{"compound": "Nb5 Ta1", "space_group": "No. 164", "method": "DFT (r2SCAN)", "atomic volume [Å^3/atom]": 18.0}
{"compound": "Pb5 Se6 Sn1", "space_group": "No. 123", "method": "DFT (PBEsol)", "atomic volume [Å^3/atom]": 28.0}
{"compound": "BaSrCu6Si2", "space_group": "P-4m2", "system": "1 + 1 superlattice", "method": "DFT (r2SCAN)", "atomic volume [Å^3/atom]": 18.3}
{"compound": "Co4 Mn1 Nb1", "space_group": "No. 216", "system": "superlattice period 1 + 1", "method": "DFT (r2SCAN)", "atomic volume [Å^3/atom]": 12.4}
{"compound": "Mn2CoRhZn4", "space_group": "P4/mmm", "system": "2 + 2 superlattice", "method": "DFT (r2SCAN)", "atomic volume [Å^3/atom]": 13.4}
{"compound": "Pt3 Ta1", "space_group": "No. 187", "method": "HISS", "atomic volume [Å^3/atom]": 15.7, "measured": "Pt3 Ta1 (Pmmn): volume = 15.39 Å³/atom (diffraction)"}
{"compound": "rock-salt ZrC", "method": "rev-vdW-DF2", "atomic volume [Å^3/atom]": 12.9, "measured": "volume = 12.98 Å³/atom (298 K, diffraction)"}
{"compound": "Cu3Au-type Ni₃Mn", "method": "DFT (LDA)", "atomic volume [Å^3/atom]": 10.3, "measured": "volume = 11.60 Å³/atom (diffraction)"}
{"compound": "ordered ZrIn₀.₅Al₀.₂₅Ga₀.₂₅", "space_group": "No. 65", "system": "superlattice period 1 + 1", "method": "DFT (r2SCAN)", "atomic volume [Å^3/atom]": 20.5}
{"compound": "Pt6AgAu", "space_group": "P4/mmm", "system": "1 + 1 superlattice", "method": "MACE-MPA-0 (machine-learned potential)", "atomic volume [Å^3/atom]": 16.0}
{"compound": "Ba1 Fe1 O6 Ru1 Sr1", "space_group": "No. 216", "system": "superlattice period 1 + 1", "method": "DFT (r2SCAN)", "remark": "not the ground state", "atomic volume [Å^3/atom]": 12.6}
{"compound": "Pd1 Se1 Te1", "space_group": "No. 156", "system": "superlattice period 1 + 1", "method": "HSE06+D3(BJ)", "atomic volume [Å^3/atom]": 20.6}